Calculated properties

According to HSEsol, Ti2ZrVGe2 in P-4m2 (-1% biaxial strain in the (001) plane) has a min. optical phonon freq. at Γ (imag. as negative) of 119.7 cm⁻¹.
At the r²SCAN+D3(BJ) level, β-GaSe in No. 194 (+1.5% axial strain in the [11̄00] direction) shows a strain energy of 1.620 meV/atom and a σ (uniaxial, tension positive) of 1.395 GPa.
At the HSE06+BSE level, Lu₂TiO₅ in No. 63 (remark: doubtful) shows a lowest direct exciton binding energy of 0.929 eV, an energy of the first bright exciton of 3.975 eV and a n(589 nm) with excitonic effects of 2.119.
At the GGA-PBEsol level, CdTa₂O₆ in No. 12 shows an average volume per atom of 13.3 Å3/atom.
According to GGA-PBEsol, Cs₂TeCl₄I₂ in No. 139 has an average volume per atom of 35.8 Å3/atom.
According to r2SCAN meta-GGA, ScAuAg in No. 107 has a bulk resistivity at room temperature of 10.0 micro-ohm cm.
At the mBEEF level, PbSbNO₂ in No. 46 shows an average volume per atom of 13.5 Å3/atom.
According to GGA-PBEsol, Mn8CN in Fm-3m (remark: doubtful) has a total magnetic moment per atom of 0.16 μB/atom.
At the PET-MAD-S 1.6 (machine-learned potential) level, stannite CuZn₂InS₄ (+1.6% axial strain in the [110] direction) shows a min. optical phonon freq. at Γ (imag. as negative) of 78.69 cm⁻¹.
According to rVV10, SrPb₂O₂Br₂ in No. 12 (in the SrPb₂O₂Cl₂ lattice) has a min. optical phonon freq. at Γ (imag. as negative) of 36.02 cm⁻¹.
At the HSE06 hybrid DFT level, Hf₂VMo₂ in No. 166 shows an average volume per atom of 17.3 Å3/atom.
At the DFT-LDA level, Nb₂MoRu in No. 123 shows a computed band gap Eg of 0.00 eV.
According to PET-OMat-S (machine-learned potential), LaCuSi in No. 194 has an enthalpy of formation of -0.62 eV per atom.
According to MACE-MPA-0 (machine-learned potential), Sr₂Sn₄Te₅S in No. 12 has an enthalpy of formation of -0.79 eV per atom.
In the lab, unstrained NiPt (disordered, Fm-3m) shows a saturation moment per atom of 0.25 μB (disordered, vibrating sample magnetometer). At the rev-vdW-DF2 level, NiPt in No. 166 (+1.5% (101̄0) biaxial strain) shows a total magnetic moment per atom of 0.48 μB/atom.
According to r²SCAN+D4, ordered CdSe₀.₅S₀.₅ in No. 65 has an ω_max(Γ) of the simulation cell of 297.7 cm⁻¹ and a CdS–CdSe mixing energy (P42/mnm endmembers as reference) of 2.384 meV/atom.
At the GGA-PBEsol level, Sr2Ca2SiGeO8 in C2 shows a computed band gap Eg of 3.82 eV.
According to vdW-DF3-opt1, PdNiSn₄ in No. 123 has an average volume per atom of 21.2 Å3/atom.
According to r²SCAN+rVV10, CdZn3STe3 in R3m has an enthalpy of formation of -0.59 eV per atom.
Experimentally, CoS (P63/mmc) has a volume of 12.66 Å³/atom (diffraction). At the OFR2 level, CoS in F-43m shows an average volume per atom of 14.8 Å3/atom.
At the DFT-LDA level, ε-Ti₂N in No. 136 shows a min. optical phonon freq. at Γ (imag. as negative) of 80.30 cm⁻¹.
At the PET-OMat-S (machine-learned potential) level, SrIr₅ in No. 191 shows a single-crystal elastic constant C44 of 59.88 GPa, a Poisson's ratio from the Hill-averaged bulk and shear moduli of 0.346, an aggregate compressional wave velocity VP of 4.068 km s⁻¹, a S-wave velocity of the polycrystalline material of 1.976 km s⁻¹ and a Debye temperature (elastic) of 251.3 K.
At the OFR2 level, ordered Ga₀.₂₅Al₀.₇₅N in No. 115 shows an average volume per atom of 10.7 Å3/atom.
According to MACE-MPA-0+D3(BJ) (machine-learned potential), ordered Sr₀.₇₅Ca₀.₂₅S in No. 65 has an enthalpy of formation of -2.31 eV per atom.
At the DFT-LDA level, ScSnO2 in R-3m shows an electronic density of states near the Fermi level (within about 0.2 eV) of 0.104 states/eV per atom.
At the SevenNet-l3i5+D3(BJ) (machine-learned potential) level, BeZnBr₄ in No. 23 shows a Voigt–Reuss–Hill shear modulus of 5.50 GPa, a VRH Young's modulus of 14.33 GPa, an ω_max(Γ) of the simulation cell of 490.4 cm⁻¹ and a Poisson's ratio from the Hill-averaged bulk and shear moduli of 0.303.
According to GGA-PBEsol, Sn3Ge2Si7 in Cm has a computed band gap Eg of 0.00 eV.
At the TASK level, ordered Mg₀.₇₅Zn₀.₂₅O in No. 187 shows a computed minimum direct band gap of 4.476 eV.
At the r2SCAN meta-GGA level, Ca₂Y₂AgAuTe₆ in No. 38 (-2% (001) biaxial strain) shows an average volume per atom of 29.0 Å3/atom.
At the HSE06 hybrid DFT level, ilmenite-type MnNiO3 in R-3 (-2% biaxial strain in the (0001) plane) shows a strain perpendicular to the (0001) plane of 1.680 %.
At the HISS level, Nb4Mn in I4/m (+3% biaxial strain in the (001) plane) (remark: without LO-TO splitting) shows an ω_max(Γ) of 240 cm⁻¹.
According to r2SCAN meta-GGA, Na₂TlPS₄ in No. 121 has an average volume per atom of 24.9 Å3/atom.